Computed values

Calculations on GeSiCSn (P3m1) with PBE+D3(BJ) yield a near-Fermi-level density of states (DOS, window half-width ≈ 0.2 eV) of 0.052 states/eV per atom. With GLLB-SC, we obtain for Sn3GeO4 (Cm) (at 2 GPa) a hole effective mass (harmonic mean over directions) of 1.068 m_e. With GGA-PBEsol, we obtain for Al5PtCo (Cm) an E_form of -0.37 eV per atom. With rev-vdW-DF2, we obtain for GePb2C2 (R3m) an E_form of 0.90 eV per atom. With GGA-PBE, we obtain for AlGa3N4 (Cm) a lattice parameter a of 11.77 angstrom, a lattice parameter b of 3.196 angstrom, a lattice constant c of 5.532 angstrom, a mass density of 5.284 g/cm^3, an avg. NN distance rNN of 1.936 angstrom and an angle between the a and c axes of the conventional cell of 118.0 degrees. With GGA-PBEsol, we obtain for YInGa2O6 (P-3m1) (-3% biaxial strain in the (0001) plane) a calculated smallest valence-to-conduction band gap at the same k-point of 2.328 eV. With AM05, we obtain for CuLi2NaO2 (I4mm) an E_form of -1.34 eV per atom. With SevenNet-0 (machine-learned potential), we obtain for NiPdCo (P3m1) (-3% biaxial strain parallel to (11-20), zero out-of-plane strain) a strain energy of 36.06 meV atom⁻¹ and an average in-plane stress (tensile positive) of -16.54 GPa. Calculations on ZrSi5C3Ge3 (P3m1) with GGA-PBE (remark: doubtful: it includes the strain energy of another functional's geometry) yield an E_form of 0.14 eV per atom. With LDA, we obtain for Al2GaInN4 (P-42m) ((001) biaxial strain, ε = +1%) an average high-frequency dielectric constant of 5.660. With GGA-PBEsol, we obtain for Co8Nb3Ta (P3m1) (spin-polarized, FM) (remark: doubtful) a net magnetization of 0.19 μB/atom. Calculations on Cd3Zn3STe5 (P3m1) with PET-OMat-S+D3(BJ) (machine-learned potential) yield an E_form of -0.40 eV per atom. With LDA, we obtain for BiSnSbSe4 (R3m) a volume per atom of 26.6 Å³/atom. Calculations on Sn3ZrS8 (R-3m) ((0001) biaxial strain, ε = +0.75%) with PET-OMat-S+D3(BJ) (machine-learned potential) yield a volume per atom of 23.3 Å³/atom. When MnTe (Fm-3m) at ambient pressure is measured, the volume is 26.73 Å³/atom (diffraction). With GGA-PBE, we obtain for MnTe (P63/mmc) (at 16 GPa) (remark: doubtful: a missing or small moment may come from starting with too little spin, or none) a volume per atom of 16.1 Å³/atom. With LDA, we obtain for rutile VO2 (P42/mnm) a net magnetization of 0.31 μB/atom.